| crystal | space group | case | method | result | measured |
|---|---|---|---|---|---|
| (110) InP surface | - | 6.3 Å thick film | PBE+D3(BJ) | electron affinity (EA) 4.57 eV | electron affinity 4.4 eV ((110) face, derived from the photoelectric threshold) |
| tetragonal SnSiO4 | I41md | - | r2SCAN meta-GGA | calculated bandgap 3.26 eV | - |